Q: What does PBE give for sulvanite Cu3NbSe4 [P-43m]?
A: The lattice parameter along the a axis is 5.732 angstrom.
Measurements on it find a = 5.654 Å (powder).

Task: estimate the rev-vdW-DF2 result for MoSe2TaTe2 [P-6m2].
Answer: lattice parameter along the a axis 3.462 angstrom and unit-cell parameter c 13.57 angstrom

Q: What does PBE give for a 2D slab of SeTeZr?
A: The lattice parameter along the a axis is 3.879 angstrom, the mean NN distance is 2.770 angstrom, the separation of the outermost nuclei along the surface normal is 3.381 angstrom and the avg. distance from Te to its 3 NNs is 2.933 angstrom.

Task: estimate the r2SCAN result for Cl4PtRb2 [P4/mmm].
Answer: lattice parameter along the a axis 7.182 angstrom and unit-cell parameter c 4.396 angstrom

Task: estimate the PBEsol result for O substituting for N in gamma-Ge3N4 [Fd-3m] (1 in 16).
Answer: lattice parameter along the a axis 8.268 angstrom, ⟨d⟩ from the doped site to its 4 NNs 2.066 angstrom and change in cell volume per atom 1.288 %

Task: estimate the r2SCAN result for carbon substituting for phosphorus (C_P) (site 1 of 2) in Al6NP5 [P31m] (1 in 15).
Answer: lattice parameter along the a axis 6.376 angstrom, unit-cell parameter c 6.061 angstrom, ⟨d⟩ from the doped site to its 4 NNs 1.987 angstrom and change in cell volume per atom -3.047 %

Task: estimate the PBEsol result for cadmium substituting for palladium (Cd_Pd) in PdPtSi2 [P21/m] (under -3% of biaxial strain in the (010) plane (on the ordered crystal's own axes), 1 in 8).
Answer: lattice parameter along the a axis 5.376 angstrom, b 3.737 angstrom, unit-cell parameter c 5.799 angstrom, ⟨d⟩ from the doped site to its 10 NNs 2.697 angstrom and change in cell volume per atom 1.399 %

Task: estimate the r2SCAN result for B2ClLaO4 [P-1].
Answer: lattice parameter along the a axis 4.240 angstrom, b 6.624 angstrom, unit-cell parameter c 8.179 angstrom, crystal density 3.988 g/cc, mean NN distance 1.670 angstrom and average nearest-neighbor distance for chlorine atoms 2.854 angstrom
In experiments on it, a = 4.235, b = 6.622, c = 8.193 Å (diffraction, on the paper's own axes).

Task: estimate the PBEsol result for CGe3Si3Sn [P3m1].
Answer: lattice parameter along the a axis 3.805 angstrom and unit-cell parameter c 12.63 angstrom

Q: What does PBE give for InBP2 [P-4m2]?
A: The lattice parameter along the a axis is 3.593 angstrom, the unit-cell parameter c is 5.600 angstrom, the crystal density is 4.309 g/cc, the mean NN distance is 2.188 angstrom and the avg. distance from P to its 2 NNs is 2.082 angstrom.

Task: estimate the PBEsol result for In substituting for Mg in MgSnAs2 [R3m] (14.3% In).
Answer: lattice parameter along the a axis 4.311 angstrom, unit-cell parameter c 20.76 angstrom, ⟨d⟩ from the doped site to its 4 NNs 2.627 angstrom and change in cell volume per atom 0.953 %

Task: estimate the PBE result for tin substituting for aluminum (Sn_Al) (next to 6 Al and 6 Mn) in AlCMnV [P-6m2] (25% Sn).
Answer: lattice parameter along the a axis 2.947 angstrom, unit-cell parameter c 12.70 angstrom, ⟨d⟩ from the doped site to its 12 NNs 2.875 angstrom and change in cell volume per atom 4.179 %

Task: estimate the PBEsol result for S substituting for N in TaNbVN3 [P-6] (16.7% S).
Answer: lattice parameter along the a axis 5.207 angstrom, unit-cell parameter c 2.869 angstrom, ⟨d⟩ from the doped site to its 5 NNs 2.316 angstrom and change in cell volume per atom 8.592 %

Q: What does r2SCAN give for C2HfN2Ti3 [Pm]?
A: The lattice parameter along the a axis is 5.341 angstrom, the b is 3.088 angstrom and the unit-cell parameter c is 5.354 angstrom.

Task: estimate the PBEsol result for sulfur substituting for arsenic (S_As) in CuPt-ordered GaP0.5As0.5 (1 in 7).
Answer: lattice parameter along the a axis 3.922 angstrom, unit-cell parameter c 19.26 angstrom, ⟨d⟩ from the doped site to its 4 NNs 2.440 angstrom and change in cell volume per atom 0.187 %

Task: estimate the PBE result for CNTaZr [R3m] (under +4.5% of biaxial strain in the (0001) plane).
Answer: lattice parameter along the a axis 3.353 angstrom and unit-cell parameter c 15.27 angstrom

Q: What does PBEsol give for ZrSi3O8 [Cmmm]?
A: The lattice parameter along the a axis is 6.025 angstrom, the b is 6.301 angstrom, the unit-cell parameter c is 5.719 angstrom, the crystal density is 4.642 g/cc, the mean NN distance is 1.814 angstrom and the smallest interatomic separation is 1.760 angstrom.

Q: What does r2SCAN give for nitrogen substituting for carbon (N_C) in CHf2Sn MAX phase (25% N)?
A: The lattice parameter along the a axis is 3.311 angstrom, the unit-cell parameter c is 14.39 angstrom, the ⟨d⟩ from the doped site to its 6 NNs is 2.267 angstrom and the change in cell volume per atom is -1.091 %.

Q: What does PBEsol give for MgCu2-type Al2Ce?
A: The lattice parameter along the a axis is 7.874 angstrom.
In experiments on it, a = 8.06 Å (C15 (Cu2Mg type), diffraction).

Task: estimate the PBE result for silicon substituting for germanium (Si_Ge) in Al2Ge2La [P-3m1] (1 in 12).
Answer: lattice parameter along the a axis 4.325 angstrom, unit-cell parameter c 7.018 angstrom, ⟨d⟩ from the doped site to its 4 NNs 2.538 angstrom and change in cell volume per atom -0.446 %

Task: estimate the PBE result for hafnium substituting for calcium (Hf_Ca) in B6Ca [Pm-3m] (1 in 8).
Answer: lattice parameter along the a axis 4.138 angstrom, ⟨d⟩ from the doped site to its 24 NNs 3.101 angstrom and change in cell volume per atom -0.680 %

Task: estimate the PBE result for bismuth substituting for silicon (Bi_Si) in beta-CSi (1 in 27).
Answer: lattice parameter along the a axis 4.418 angstrom, ⟨d⟩ from the doped site to its 4 NNs 2.148 angstrom and change in cell volume per atom 2.171 %

Task: estimate the PBEsol result for vanadium substituting for titanium in rutile O2Ti [P42/mnm] (1 in 8).
Answer: lattice parameter along the a axis 4.599 angstrom, unit-cell parameter c 2.939 angstrom, ⟨d⟩ from the doped site to its 6 NNs 1.947 angstrom and change in cell volume per atom -0.222 %

Q: What does PBEsol give for AlB2N2P [Imm2]?
A: The lattice parameter along the a axis is 2.662 angstrom, the b is 2.928 angstrom and the unit-cell parameter c is 13.91 angstrom.

Q: What does PBEsol give for P substituting for O (site 3 of 6) in Mg3InGaO6 [R3m] (1 in 18)?
A: The lattice parameter along the a axis is 3.363 angstrom, the unit-cell parameter c is 41.56 angstrom, the ⟨d⟩ from the doped site to its 4 NNs is 2.426 angstrom and the change in cell volume per atom is 4.483 %.

Task: estimate the PBEsol result for CCl2N2Sr2 [C2/m].
Answer: lattice parameter along the a axis 9.606 angstrom, b 4.231 angstrom, unit-cell parameter c 7.190 angstrom and lattice angle β of the conventional cell 98.22 deg
When it is measured, a = 9.623, b = 4.251, c = 7.25 Å (single crystal, single-crystal structure determination, on the paper's own axes).

Q: What does PBEsol give for stannite Cu2GeSe4Zn?
A: The lattice parameter along the a axis is 5.569 angstrom and the unit-cell parameter c is 11.07 angstrom.
Experiment gives it a = 5.61, c = 11.046 Å (diffraction).

Task: estimate the PBE result for thortveitite (Sc2Si2O7) [C2/m].
Answer: lattice parameter along the a axis 6.558 angstrom, b 8.589 angstrom and unit-cell parameter c 4.737 angstrom
In experiments on it, a = 6.503, b = 8.498, c = 4.682 Å (structure refinement, on the paper's own axes).

Q: What does PBE+D3(BJ) give for phosphorus substituting for sulfur (P_S) (next to 2 Sn and 1 Zr) in S4SnZr [P2/m] (12.5% P)?
A: The lattice parameter along the a axis is 5.473 angstrom, the b is 3.661 angstrom, the unit-cell parameter c is 6.539 angstrom, the ⟨d⟩ from the doped site to its 3 NNs is 2.622 angstrom and the change in cell volume per atom is -2.216 %.

Q: What does PBEsol give for arsenic substituting for tellurium (As_Te) (site 2 of 3) in ordered GeS0.25Te0.75 [Pm] (8.33% As)?
A: The lattice parameter along the a axis is 4.160 angstrom, the b is 4.033 angstrom, the unit-cell parameter c is 11.64 angstrom, the ⟨d⟩ from the doped site to its 6 NNs is 2.726 angstrom and the change in cell volume per atom is -2.072 %.

Task: estimate the PBE result for C2HfTa [R-3m].
Answer: lattice parameter along the a axis 3.216 angstrom and unit-cell parameter c 15.83 angstrom

Q: What does PBE+D3(BJ) give for As substituting for S in 2H-MoS2 [P63/mmc] (1 in 16)?
A: The lattice parameter along the a axis is 3.164 angstrom, the unit-cell parameter c is 11.90 angstrom, the ⟨d⟩ from the doped site to its 3 NNs is 2.526 angstrom and the change in cell volume per atom is -0.405 %.